Computed values

Task: estimate the PBEsol result for Sc$_2$InYN$_4$ (R3m, No. 160).
Answer: ΔE$_f$ -1.41 eV/atom

Experimentally, BeSe (F-43m) has a band gap of 4.0 eV.
Task: estimate the PBEsol result for zinc-blende BeSe.
Answer: computed band gap E$_g$ 2.46 eV

Q: What does r2SCAN give for KBa$_2$AsO$_5$ (Immm, No. 71) (remark: doubtful)?
A: The hole effective mass (harmonic mean over directions) is 2.413 m_e.

Task: estimate the GAM result for Ag3In (P-6m2) (on the lattice of Ag3Al).
Answer: electronic DOS in a window of about ±0.2 eV centered on the Fermi energy 0.248 states/eV per atom and mean Fermi speed 11.06 10⁵ m/s

Q: What does mBEEF give for TaTiMn$_4$ (F$\bar{4}$3m, No. 216) (remark: doubtful)?
A: The mean atomic volume is 13.0 Å³ per atom.

When unstrained SiO2 (C2/c) is measured, the volume is 11.38 Å³/atom (diffraction).
Q: What does r2SCAN give for coesite (SiO2) (C2/c) (-1% biaxial strain in the (010) plane)?
A: The mean atomic volume is 11.3 Å³ per atom.

Task: estimate the HSE06 result for TaRu$_5$Si$_4$ (P4/mmm, No. 123) (under 4 GPa pressure).
Answer: mean atomic volume 12.7 Å³ per atom

Q: What does BEEF-vdW give for SrCaMg$_4$Ga$_2$Sn$_2$ (Amm2, No. 38)?
A: The mean atomic volume is 26.0 Å³ per atom.

Task: estimate the r2SCAN result for Fe$_4$Al$_3$ (I4/mmm, No. 139) (+4.5% [001] uniaxial strain).
Answer: strain averaged over the two transverse directions -1.468 %

Experiment gives HfB2 (P6/mmm) a formation enthalpy of -336.6 kJ/mol (hexagonal, 298 K).
Q: What does TPSS give for AlB2-type HfB$_2$?
A: The ΔE$_f$ is -1.08 eV/atom.

Task: estimate the PBEsol result for NbVTa$_2$ (Fm$\bar{3}$m, No. 225) (in the NbVMo$_2$ lattice).
Answer: electrical resistivity at 300 K 14.3 μΩ·cm

Q: What does PBEsol give for Co$_5$As (Cmmm, No. 65)?
A: The ΔE$_f$ is -0.03 eV/atom.

Q: What does optB88-vdW give for L12 Pt$_3$Sn (Pm$\bar{3}$m, No. 221) (remark: without LO-TO splitting)?
A: The highest optical phonon frequency at Γ is 162 cm⁻¹.

Q: What does SG4 give for FrScSe$_2$ (P6$_3$/mmc, No. 194)?
A: The mean atomic volume is 28.7 Å³ per atom.

Q: What does PBEsol give for Pt2B3 (P63/mmc) (remark: without LO-TO splitting)?
A: The highest optical phonon frequency at Γ is 601 cm⁻¹.

Q: What does optPBE-vdW give for PtPdSn (C2/m, No. 12)?
A: The electronic DOS in a window of about ±0.2 eV centered on the Fermi energy is 0.490 states/eV per atom.